Computed values

Within r²SCAN+D3(BJ), SnNI [P4/nmm] is found to have a wavenumber of the lowest-lying optical phonon at the Brillouin zone centre (negative if imaginary) of -67.05 1/cm. MgB2GeO6 [R-3] (+1.5% biaxial strain in the (11-20) plane) was studied in DFT-r2SCAN, where its (11-20) out-of-plane strain equals -0.637 %. Within MACE-MPA-0 (machine-learned potential), VRu5 [Cmmm] is found to have a bulk modulus of 285 GPa. Within DFT-r2SCAN, Ba2CuTeO6 [I4/mmm] is found to have a ΔE_f of -2.0 eV per atom. YSi2TaO8 [I-4] was studied in PET-OMAD-S (machine-learned potential), where its bulk modulus equals 227 GPa. L12 Pt3In was studied in r²SCAN+SOC, where its DOS near E_F (about ±0.2 eV) equals 0.686 states/eV per atom and its average band velocity magnitude at E_F equals 3.602 10⁵ m/s. Within MS-PBEl, TaWGe2Si2 [Cmmm] is found to have a ΔE_f of -0.2 eV per atom. Within DFT (LDA), 2H-ScCuO2 [P63/mmc] (pressure: 7.5 GPa) is found to have a calculated E_g^dir of 2.375 eV. Measurements on ScCuO2 (3-layer polytype, R-3m) at ambient pressure find an optical gap of 3.88 eV (powder, UV-vis absorption spectra). Within r²SCAN+rVV10, CaNiSi2 [R-3m] is found to have a DOS near E_F (about ±0.2 eV) of 0.279 states/eV per atom, an average band velocity magnitude at E_F of 7.153 10⁵ m/s, a direction-averaged Drude plasma frequency of 4.902 eV, a Drude ħω_p (ab-plane component) of 5.367 eV, a c-axis Drude plasma frequency of 3.804 eV and a ρ_0λ averaged over transport directions of 15.85 10⁻¹⁶ Ω m². BeZn2Te3 [Cmc21] was studied in B1WC, where its calculated band-gap energy equals 2.7 eV. Within vdW-DF3-opt1, Al2SeSTe [Cc] is found to have a ΔE_f of -0.9 eV per atom. KNa2P [Pmmn] (+1.5% (001) biaxial strain) was studied in WC, where its strain energy E_s equals 1.226 meV per atom and its average in-plane normal stress (+ tensile, − compressive) equals 0.463 GPa. Within PET-OMat-S (machine-learned potential), Sb3GaN2As2 [Cmm2] is found to have an average volume per atom of 22 Å^3/atom. La2Cu2Sn [Immm] was studied in DFT-PBEsol, where its resistivity ρ at 300 K equals 54 μΩ·cm. Within DFT-HSE06, CdSnGeZnSe4 [Pm] is found to have a calculated band-gap energy of 1.0 eV. AuAgCu2 [P4/mmm] was studied in PET-OMAD-S (machine-learned potential), where its ΔE_f equals 0.0 eV per atom. MgYSn2 [P4/mmm] (+2.25% shear deformation between [001] and [110]) was studied in HISS, where its wavenumber of the lowest-lying optical phonon at the Brillouin zone centre (negative if imaginary) equals 85.69 1/cm. Fe2CoGe [P4/mmm] (-0.5% (100) biaxial strain) was studied in DFT-HSE06, where its calculated band-gap energy equals 0.0 eV. CsCdP [P63/mmc] was studied in r²SCAN+rVV10+SOC, where its ΔE_f equals -0.5 eV per atom. Nb6NiPt [Pm-3] was studied in DFT-PBEsol, where its Poisson's ratio (Voigt–Reuss–Hill average) equals 0.317, its speed of sound (longitudinal, polycrystalline) equals 5.650 km s⁻¹, its transverse wave speed c_T in a polycrystalline solid equals 2.922 km s⁻¹ and its θ_D from elastic constants equals 383.0 K. Within DFT-HSE06, LaHg3Al [I4mm] (-0.5% biaxial strain in the (001) plane) is found to have a calculated band-gap energy of 0.0 eV. SnPb2SiO8 [Cmmm] was studied in DFT-PBEsol, where its bulk modulus equals 176 GPa. Within DFT-r2SCAN, ordered Mg0.2Cd0.8Se [I-4] is found to have a m_e* of 0.13 m_e. Zn2SnTe4 [P-42m] was studied in DFT-HSE06, where its m_e* equals 0.13 m_e. Within DFT-HSE06, Ce2N2Se [P-3m1] (-3% biaxial strain in the (0001) plane, other dimensions held) is found to have a calculated band-gap energy of 2.0 eV. GaAl3P3Sb [Cm] was studied in r²SCAN-L, where its average volume per atom equals 22 Å^3/atom. Ta6AlSi [Pm-3] was studied in BEEF-vdW, where its DOS near E_F (about ±0.2 eV) equals 1.274 states/eV per atom. Within DFT-PBEsol, Nb2VRh [P4/mmm] is found to have a wavenumber of the lowest-lying optical phonon at the Brillouin zone centre (negative if imaginary) of 124.9 1/cm. HfNbN2 [Pmmn] was studied in PET-OMat-S (machine-learned potential) (remark: without LO-TO splitting), where its highest phonon wavenumber at q = 0 (without LO–TO splitting) equals 561 1/cm. Within DFT-PBEsol, CsK2TlCl4 [P2/m] (+0.8% (001) biaxial strain) (remark: without LO-TO splitting) is found to have a highest phonon wavenumber at q = 0 (without LO–TO splitting) of 152 1/cm. Within DFT-PBEsol, hexagonal ZnTe [P63mc] (+1.8% shear deformation between [1-100] and [11-20]) is found to have a strain energy E_s of 0.660 meV per atom and a shearing stress (τ) of 0.421 GPa. LiGaS2 [I-42d] was studied in WC, where its ΔE_f equals -1.0 eV per atom.